compound	space group	case	theory	remark	result	measured
SnGeSe2	Pmn21	+3.6% biaxial strain in the (010) plane, other dimensions held	DFT (LDA)	-	calculated smallest valence-to-conduction band gap at the same k-point 0.840 eV	-
14H-SiC	-	-	EDIP (force field)	-	cell volume per atom 10 Å^3/atom	volume 10.35 Å³/atom (diffraction)
tetragonal ordered Ga0.5In0.5N	P-4m2	-	WC	-	calculated Eg 0.3 eV	Ga0.5In0.5N (alloy, wurtzite, P63mc): band gap 1.75 eV (film, 295 K, optical absorption)
trigonal WSbS3	P3m1	-	rSCAN	-	density of electronic states g(E) within roughly 0.2 eV on either side of the Fermi level 0.450 states/eV per atom	-
tetragonal ordered W0.75Mo0.25O3	P4	-2% (001) biaxial strain	PET-OMAD-S (machine-learned potential)	-	E_strain 5.377 meV atom⁻¹; half-trace of the in-plane stress tensor (compression negative) -3.428 GPa	-
orthorhombic La2ZrTiO7	Cmc21	uniaxial [100] strain of -1%	DFT-PBEsol	-	calculated smallest valence-to-conduction band gap at the same k-point 3.243 eV	-
hexagonal Na2BaSnO4	P-6m2	-	MACE-MPA-0 (machine-learned potential)	-	single-crystal elastic constant C11 -12.21 GPa; single-crystal elastic constant C12 145.0 GPa; single-crystal elastic constant C13 18.95 GPa; single-crystal elastic constant C33 114.4 GPa; single-crystal elastic constant C44 28.42 GPa	-
orthorhombic Ni3AgAl4	Cmmm	biaxially strained by +1.5% in the (001) plane, cell otherwise fixed	DFT-PBE	-	calculated Eg 0.0 eV	-
SnSSe	P-3m1	+0.5% biaxial strain in the (0001) plane	DFT (LDA)	-	calculated Eg 0.5 eV	SnSSe (alloy, P-3m1): band gap 1.59 eV (nanostructure, diffuse reflectance)
CuRhO2	I41/amd	-	PET-OMat-S (machine-learned potential)	-	lowest Γ-point phonon frequency excluding acoustic modes (imaginary reported as negative) -25.50 1/cm	-
cotunnite HfO2	Pnma	+2% biaxial strain in the (010) plane	HSE06@PBE	-	calculated smallest valence-to-conduction band gap at the same k-point 4.842 eV	unstrained HfO2 (phase not stated): smallest direct gap 5.9 eV
orthorhombic ordered Sn0.3Si0.7	Imm2	-	DFT-PBEsol	doubtful: the gap is so narrow that the bands may be inverted	electron band mass 0.26 m_e	-